* AuSnBi (space group No. 156): GGA-PBEsol mean atomic volume 26.0 Å³ per atom
* Nb₁₂Ta₃Mo (space group No. 38): r²SCAN mean atomic volume 17.8 Å³ per atom
* ordered Mg₀.₂₅Hg₀.₂₅Zn₀.₅Se₀.₅S₀.₅ (space group No. 8): GGA-PBEsol mean atomic volume 23.1 Å³ per atom
* Nb5Ru3 (space group P4/mmm): GGA-PBEsol mean atomic volume 16.0 Å³ per atom
* BaAg4As2 (space group P42/mnm): r²SCAN mean atomic volume 21.5 Å³ per atom
* HfCrAs (space group P-62m): r²SCAN mean atomic volume 15.4 Å³ per atom
* Sc3AlGe2Se2 (space group I4/mmm): SevenNet-0 (machine-learned potential) mean atomic volume 20.7 Å³ per atom
* ordered Ba₀.₅Sr₀.₅CaCuN (space group No. 38): CAM-B3LYP mean atomic volume 23.0 Å³ per atom
* LiLaNiSn (space group No. 216): MACE-MPA-0 (machine-learned potential) mean atomic volume 19.6 Å³ per atom
* TiNbGe₂Si₂ (space group No. 5): GGA-PBEsol mean atomic volume 14.9 Å³ per atom
* CaTiF₆ (space group No. 225): GGA-PBEsol mean atomic volume 17.4 Å³ per atom [measured: CaTiF6 (R-3m): volume 16.99 Å³/atom (diffraction)]
* Rh₃In (space group No. 194): AM05 mean atomic volume 14.8 Å³ per atom
* ordered CdSi₀.₅Ge₀.₅P₀.₅As₁.₅ (space group No. 1): r2SCAN0 mean atomic volume 23.5 Å³ per atom
* MgZn₂F₆ (space group No. 162): HSE mean atomic volume 11.3 Å³ per atom
* Sr3Ni (space group P6322): SevenNet-l3i5 (machine-learned potential) mean atomic volume 41.5 Å³ per atom
* CsCl-type CoAl: r²SCAN mean atomic volume 11.2 Å³ per atom
* ordered Mg₀.₅Hg₀.₅Te (space group No. 122): HSE mean atomic volume 34.5 Å³ per atom
* AlZrSe (space group P4/nmm): r²SCAN mean atomic volume 20.7 Å³ per atom
* ordered AgAlS₀.₅Se₁.₅ (space group No. 5): GGA-PBEsol mean atomic volume 23.1 Å³ per atom
* Sc₆CN₂ (space group No. 12): PET-OMAD-S (machine-learned potential) mean atomic volume 16.0 Å³ per atom
* MgMn₂F₆ (space group No. 148): GGA-PBEsol mean atomic volume 15.2 Å³ per atom
* ordered Cs₀.₆₂₅Na₀.₃₇₅Te (space group No. 8): GGA-PBEsol (remark: doubtful: the cells may differ in a second way, such as a distortion that only some of them made, so their differences needn't come from the stated change) mean atomic volume 40.0 Å³ per atom
* ReTe₂ (space group No. 2): rVV10 mean atomic volume 26.8 Å³ per atom
* Ca₄BiTe₂Br (space group No. 139): PET-OMAD-S (machine-learned potential) mean atomic volume 31.0 Å³ per atom